Computed values

We ran rVV10 on monoclinic C5H10N2O6 (space group P2_1) (remark: without LO-TO splitting) and found that its highest zone-center phonon is 3517 cm⁻¹.
When hexagonal Pd2Ge3 (space group P6_3/mmc) is calculated with DFT (PBEsol) (remark: without LO-TO splitting), the highest zone-center phonon is 223 cm⁻¹.
When Be2Zn3Se3Te2 (space group Cm) is calculated with PET-OMAD-S+D3(BJ) (machine-learned potential) (remark: without LO-TO splitting), the highest zone-center phonon is 532 cm⁻¹.
When Au6CdAs (space group Pmm2) is calculated with DFT (PBEsol) (remark: without LO-TO splitting), the highest zone-center phonon is 151 cm⁻¹.
When hexagonal KIBr2 (space group P6_3/mmc) is calculated with DFT (PBEsol) (remark: without LO-TO splitting), the highest zone-center phonon is 209 cm⁻¹.
We ran SevenNet-l3i5 (machine-learned potential) on orthorhombic Mg3LaPr2Ag3 (space group Amm2) (remark: without LO-TO splitting) and found that its highest zone-center phonon is 197 cm⁻¹.
When Zn4SSe2Te (space group C222) is calculated with PET-OMat-S (machine-learned potential) (remark: without LO-TO splitting), the highest zone-center phonon is 286 cm⁻¹.
In the lab, unstrained InSe (P63/mmc) shows a highest zone-centre phonon of 227 cm⁻¹ (micro-Raman at room temperature). When beta-indium monoselenide (-1% strain applied along the [0001] axis) is calculated with HSE06+D3 (remark: without LO-TO splitting), the highest zone-center phonon is 230 cm⁻¹.
We ran DFT (PBEsol) on tetragonal Ti2Ag3 (space group I4/mmm) (remark: without LO-TO splitting) and found that its highest zone-center phonon is 214 cm⁻¹.
We ran HSE06 hybrid DFT on MnWB (space group P4/mbm) (remark: doubtful; without LO-TO splitting) and found that its highest zone-center phonon is 579 cm⁻¹.
When monoclinic Ga6AlN2Sb5 (space group Cm) is calculated with PET-OMat-S (machine-learned potential) (remark: without LO-TO splitting), the highest zone-center phonon is 643 cm⁻¹.
We ran HSE06 hybrid DFT on TaNbW6 (space group Cmmm) (remark: without LO-TO splitting) and found that its highest zone-center phonon is 262 cm⁻¹.
We ran PET-OMat-S (machine-learned potential) on orthorhombic V5P6 (space group Cmmm) (remark: without LO-TO splitting) and found that its highest zone-center phonon is 617 cm⁻¹.
We ran rVV10 on orthorhombic SiCl2F3I (space group Cmce) (under 2 GPa) (remark: without LO-TO splitting) and found that its highest zone-center phonon is 966 cm⁻¹.
When orthorhombic Nb2Ag (space group Fmmm) is calculated with DFT (PBEsol) (remark: without LO-TO splitting), the highest zone-center phonon is 199 cm⁻¹.
We ran SevenNet-l3i5 (machine-learned potential) on Co2Pt3Ni2 (space group R3m) (remark: without LO-TO splitting) and found that its highest zone-center phonon is 315 cm⁻¹.
We ran rev-vdW-DF2 on tetragonal Zr2GeAsTe2 (space group P-4m2) (remark: without LO-TO splitting) and found that its highest zone-center phonon is 235 cm⁻¹.
When orthorhombic AgSn4 (space group Ccce) is calculated with SevenNet-l3i5 (machine-learned potential) (remark: without LO-TO splitting), the highest zone-center phonon is 130 cm⁻¹.
We ran MACE-MPA-0 (machine-learned potential) on orthorhombic Y3Sc2AlN6 (space group Pmm2) (remark: without LO-TO splitting) and found that its highest zone-center phonon is 619 cm⁻¹.
We ran r2SCAN+D3(BJ) on triclinic C36H30N4 (space group P-1) (remark: doubtful: the cell isn't fully relaxed; without LO-TO splitting) and found that its highest zone-center phonon is 3211 cm⁻¹.
When trigonal Mg5ZnS2Te4 (space group P3m1) is calculated with DFT (PBEsol) (remark: without LO-TO splitting), the highest zone-center phonon is 368 cm⁻¹.
When hexagonal ordered Hf0.5Zr0.5 (space group P-6m2) ((0001) plane strained biaxially by +2%) is calculated with DFT-LDA (remark: without LO-TO splitting), the highest zone-center phonon is 147 cm⁻¹.
When monoclinic C4H21NO6 (space group P2_1/m) is calculated with rVV10 (remark: doubtful: the cell isn't fully relaxed; without LO-TO splitting), the highest zone-center phonon is 3313 cm⁻¹.
We ran r2SCAN+rVV10 on C18H19Br2FeN6O3S2 (space group Cc) (remark: without LO-TO splitting) and found that its highest zone-center phonon is 3658 cm⁻¹.
When orthorhombic MgIn2AlSn2 (space group Ibam) is calculated with DFT (PBEsol) (remark: without LO-TO splitting), the highest zone-center phonon is 237 cm⁻¹.
In the lab, CO2 (alpha-CO2 (cubic), Pa-3) shows a highest zone-centre phonon of 2344 cm⁻¹ (film, 65 K, infrared transmission spectroscopy). We ran r2SCAN+D3(BJ) on dry ice (carbon dioxide) (under 4 GPa) (remark: without LO-TO splitting) and found that its highest zone-center phonon is 2415 cm⁻¹.
When trigonal TiWAl10 (space group P312) is calculated with HSE06 hybrid DFT (remark: without LO-TO splitting), the highest zone-center phonon is 391 cm⁻¹.
When hexagonal Pt5Cu (space group P-62m) is calculated with MACE-MPA-0 (machine-learned potential) (remark: without LO-TO splitting), the highest zone-center phonon is 165 cm⁻¹.
When ZrAu6Al (space group P4/mmm) is calculated with EAM (force field) (remark: doubtful: it relaxed to a cell whose proportions differ from the given one's by over 8%; without LO-TO splitting), the highest zone-center phonon is 198 cm⁻¹.
We ran DFT (PBEsol) on cubic Nb7Ge (space group Pm-3) (remark: without LO-TO splitting) and found that its highest zone-center phonon is 249 cm⁻¹.
When monoclinic SbIn3Te6 (space group P2_1/m) is calculated with SevenNet-l3i5+D3(BJ) (machine-learned potential) (remark: without LO-TO splitting), the highest zone-center phonon is 161 cm⁻¹.
We ran r2SCAN+D3(BJ) on triclinic C12H11Cl3CoN6 (space group P-1) (under 3 GPa) (remark: without LO-TO splitting) and found that its highest zone-center phonon is 3332 cm⁻¹.